Calculated properties

Within r²SCAN, BaNbF7 [P21/m] is found to have an electronic contribution to the dielectric constant of 2.48, an ionic dielectric constant of 6.30, a refr. index of 1.57, a birefringence of 0.033, a normal-incidence reflectivity from ε_∞ of 0.050 and an electronic polarizability volume of 10.3 Å³ per formula unit.
Within r2SCAN and r2SCAN+rVV10, CuGaGeTe4 [I-4] is found to have an electronic contribution to the dielectric constant of 13.0, an ionic dielectric constant of 2.03, a refr. index of 3.60, a birefringence of 0.026, a normal-incidence reflectivity from ε_∞ of 0.320 and an electronic polarizability volume of 38.7 Å³ per formula unit.
LaYO2Se [P2_1/m] was studied in r²SCAN, where its electronic contribution to the dielectric constant equals 4.98, its ionic dielectric constant equals 11.6, its refr. index equals 2.23, its birefringence equals 0.108, its normal-incidence reflectivity from ε_∞ equals 0.145 and its electronic polarizability volume equals 13.8 Å³ per formula unit.
Within HSE06, BaSmCuS3 [Cmcm] is found to have an electronic contribution to the dielectric constant of 5.69, a refr. index of 2.39, a birefringence of 0.156, a normal-incidence reflectivity from ε_∞ of 0.167 and an electronic polarizability volume of 20.9 Å³ per formula unit.
Co3(AsO4)2 [P2_1/c] was studied in HSE06, where its electronic contribution to the dielectric constant equals 3.49, its refr. index equals 1.87, its birefringence equals 0.027, its normal-incidence reflectivity from ε_∞ equals 0.092 and its electronic polarizability volume equals 16.7 Å³ per formula unit.
Cd4Te3S [Pmn2_1] was studied in HSE06, where its electronic contribution to the dielectric constant equals 6.52, its refr. index equals 2.55, its birefringence equals 0.027, its normal-incidence reflectivity from ε_∞ equals 0.191 and its electronic polarizability volume equals 39.5 Å³ per formula unit.
Ba5TeS4 [C2/m] was studied in r2SCAN and r2SCAN+rVV10, where its electronic contribution to the dielectric constant equals 4.67, its ionic dielectric constant equals 8.40, its refr. index equals 2.16, its birefringence equals 0.008, its normal-incidence reflectivity from ε_∞ equals 0.135 and its electronic polarizability volume equals 45.4 Å³ per formula unit.
Within r²SCAN, Na2Mg(SeO4)2·2H2O [P-1] is found to have an electronic contribution to the dielectric constant of 2.55, an ionic dielectric constant of 4.35, a refr. index of 1.60, a birefringence of 0.045, a normal-incidence reflectivity from ε_∞ of 0.053 and an electronic polarizability volume of 16.7 Å³ per formula unit.
Within HSE06, tetragonal BaO2 [I4/mmm] is found to have an electronic contribution to the dielectric constant of 3.21, a refr. index of 1.79, a birefringence of 0.081, a normal-incidence reflectivity from ε_∞ of 0.081 and an electronic polarizability volume of 5.05 Å³ per formula unit. Measurements on it find a refractive index of 1.775 (at 589 nm, middle principal value).
Y6PdBr10 [P-1] was studied in r2SCAN and r2SCAN+rVV10, where its electronic contribution to the dielectric constant equals 7.08, its ionic dielectric constant equals 3.76, its refr. index equals 2.66, its birefringence equals 0.366, its normal-incidence reflectivity from ε_∞ equals 0.206 and its electronic polarizability volume equals 83.7 Å³ per formula unit.
Within HSE06, Sr2MgAs2 [Cmc2_1] is found to have an electronic contribution to the dielectric constant of 7.33, a refr. index of 2.71, a birefringence of 0.043, a normal-incidence reflectivity from ε_∞ of 0.212 and an electronic polarizability volume of 23.1 Å³ per formula unit.
wurtzite GaAs was studied in HSE06, where its electronic contribution to the dielectric constant equals 10.4, its refr. index equals 3.23, its birefringence equals 0.059, its normal-incidence reflectivity from ε_∞ equals 0.278 and its electronic polarizability volume equals 8.24 Å³ per formula unit. Experiment gives GaAs (F-43m) an electronic permittivity of 11.1 (300 K) and a refractive index of 3.3 (below the gap).
Within HSE06, Ba2Mg2Sb2O [P6_3/mmc] is found to have an electronic contribution to the dielectric constant of 7.74, a refr. index of 2.78, a birefringence of 0.392, a normal-incidence reflectivity from ε_∞ of 0.222 and an electronic polarizability volume of 32.7 Å³ per formula unit.
CsReOF6 [P2_1/c] was studied in HSE06, where its electronic contribution to the dielectric constant equals 2.27, its refr. index equals 1.51, its birefringence equals 0.009, its normal-incidence reflectivity from ε_∞ equals 0.041 and its electronic polarizability volume equals 10.9 Å³ per formula unit.
β-Cu2HgI4 [I-42m] was studied in r2SCAN and r2SCAN+rVV10, where its electronic contribution to the dielectric constant equals 6.47, its ionic dielectric constant equals 2.75, its refr. index equals 2.54, its birefringence equals 0.034, its normal-incidence reflectivity from ε_∞ equals 0.190 and its electronic polarizability volume equals 34.6 Å³ per formula unit. In experiments on Cu2HgI4 (I-42m), the refractive index is 2.168 (film, at 1064 nm).
CaV2O5 [Pmmn] was studied in HSE06, where its electronic contribution to the dielectric constant equals 3.82, its refr. index equals 1.95, its birefringence equals 0.087, its normal-incidence reflectivity from ε_∞ equals 0.104 and its electronic polarizability volume equals 11.6 Å³ per formula unit.
Within HSE06, InBF4 [Pmn2_1] is found to have an electronic contribution to the dielectric constant of 2.29, a refr. index of 1.51, a birefringence of 0.008, a normal-incidence reflectivity from ε_∞ of 0.042 and an electronic polarizability volume of 7.30 Å³ per formula unit.
Within r2SCAN+U and HSE06, CaV4O10 [Pmm2] is found to have an electronic contribution to the dielectric constant of 4.03, an ionic dielectric constant of 8.07, a refr. index of 2.01, a birefringence of 0.267, a normal-incidence reflectivity from ε_∞ of 0.112 and an electronic polarizability volume of 23.3 Å³ per formula unit.
Within r²SCAN, Sr2FeH6 [Fm-3m] is found to have an electronic contribution to the dielectric constant of 4.00, an ionic dielectric constant of 5.65, a refr. index of 2.00, a birefringence of 0.000, a normal-incidence reflectivity from ε_∞ of 0.111 and an electronic polarizability volume of 12.1 Å³ per formula unit.
Ir2S3 [Pbcn] was studied in r²SCAN, where its electronic contribution to the dielectric constant equals 16.4, its ionic dielectric constant equals 1.12, its refr. index equals 4.05, its birefringence equals 0.247, its normal-incidence reflectivity from ε_∞ equals 0.365 and its electronic polarizability volume equals 15.8 Å³ per formula unit.
Within HSE06, Ba2Ni7F18 [P-1] is found to have an electronic contribution to the dielectric constant of 2.44, a refr. index of 1.56, a birefringence of 0.020, a normal-incidence reflectivity from ε_∞ of 0.048 and an electronic polarizability volume of 25.8 Å³ per formula unit.
Within r2SCAN and r2SCAN+rVV10, LiGaBr4 [P2_1/c] is found to have an electronic contribution to the dielectric constant of 3.25, an ionic dielectric constant of 2.76, a refr. index of 1.80, a birefringence of 0.060, a normal-incidence reflectivity from ε_∞ of 0.082 and an electronic polarizability volume of 17.1 Å³ per formula unit.
Within r²SCAN, Cu2CdGeSe2S2 [C2] is found to have an electronic contribution to the dielectric constant of 9.71, an ionic dielectric constant of 2.81, a refr. index of 3.12, a birefringence of 0.175, a normal-incidence reflectivity from ε_∞ of 0.264 and an electronic polarizability volume of 30.3 Å³ per formula unit.
tellurite (TeO2) was studied in HSE06, where its electronic contribution to the dielectric constant equals 4.30, its refr. index equals 2.07, its birefringence equals 0.375, its normal-incidence reflectivity from ε_∞ equals 0.122 and its electronic polarizability volume equals 5.73 Å³ per formula unit. In the lab, it shows a refractive index of 2.18 (tellurite, orthorhombic, at 671 nm) and a size of the birefringence of 0.35 (tellurite, single crystal, at 671 nm). In the lab, TeO2 (alpha, tetragonal paratellurite, P41212) shows an electronic permittivity of 5.38 (single crystal, along c, 300 K, FT-IR reflectance).